r2SCAN+D3(BJ) run on TiMo2S2Se4 in P3m1, uniaxially strained by -2% along [1-100] finished: atomic volume = 20.3 Å³/atom
r2SCAN+D3(BJ) run on InGa3S4 in R3m finished: atomic volume = 22.7 Å³/atom
DFT-PBEsol run on V5In in Cmmm finished: atomic volume = 14.2 Å³/atom
r2SCAN+rVV10 run on C5BCl2MnO5 in Fdd2, at 3 GPa finished: atomic volume = 14.0 Å³/atom [experiment: C5BCl2MnO5 (Fdd2) at ambient pressure: volume 17.30 Å³/atom (173 K, diffraction)]
MACE-MPA-0 (machine-learned potential) run on CdHgO2 in I-42d finished: atomic volume = 17.9 Å³/atom [experiment: CdHgO2 (C2/m): volume 15.04 Å³/atom (diffraction)]
r2SCAN+D3(BJ) run on C5H10N2O2 in C2/c finished: atomic volume = 7.3 Å³/atom
DFT-PBEsol run on HgZn4S2Te3 in Cm, -2.25% biaxial strain in the (001) plane finished: atomic volume = 24.8 Å³/atom
DFT-PBEsol run on AlMoN2 in P-3m1 finished: atomic volume = 9.1 Å³/atom
MS1 run on trilithium niobate (Li3NbO4) in I-42m finished: atomic volume = 11.2 Å³/atom [experiment: Li3NbO4 (C2/m): volume 9.48 Å³/atom (300 K, diffraction)]
DFT (r2SCAN) run on LiNaAl2Se4 in Pmm2 finished: atomic volume = 24.7 Å³/atom
SevenNet-0 (machine-learned potential) run on Pt9LiAg2 in P-3m1, -1.6% biaxial strain in the (0001) plane finished: atomic volume = 15.4 Å³/atom
DFT (LDA) run on In3PAs2 in Immm finished: atomic volume = 21.4 Å³/atom
DFT (r2SCAN) run on Ta2Cd in Fmmm finished: atomic volume = 18.7 Å³/atom
CHGNet 0.3.0 (machine-learned potential) run on Ag2YGaGeO6 in C2, pressurized to 3 GPa finished: atomic volume = 14.2 Å³/atom
GFN1-xTB (tight binding) run on Si5C in P2/m finished: atomic volume = 17.9 Å³/atom
DFT-PBEsol run on Na6H2ClF3 in Cm finished: atomic volume = 14.5 Å³/atom
r2SCAN+rVV10 run on HfZrNiCo in F-43m (remark: doubtful: a missing or small moment may come from starting with too little spin, or none) finished: atomic volume = 15.6 Å³/atom
CHGNet 0.3.0+D3(BJ) (machine-learned potential) run on C4Cl3CoO4Si in R3, uniaxially strained by +1.5% along [11-20] finished: atomic volume = 18.9 Å³/atom
DFT-PBEsol run on Cu4SnSiS6 in Cm finished: atomic volume = 18.3 Å³/atom
DFT (r2SCAN) run on Hf2FeNi9 in P4/mmm finished: atomic volume = 12.0 Å³/atom
DFT (LDA) run on SrPbH6 in R-3 (remark: doubtful) finished: atomic volume = 11.2 Å³/atom
rev-vdW-DF2 run on Zr4NiPd3Bi4 in Fmm2 finished: atomic volume = 23.7 Å³/atom
DFT (LDA) run on Ta2WGe2 in P4/mbm, (001) plane strained biaxially by -1.5% finished: atomic volume = 15.3 Å³/atom
DFT-PBEsol run on Pt5Pd2Zn in I4/mmm finished: atomic volume = 14.6 Å³/atom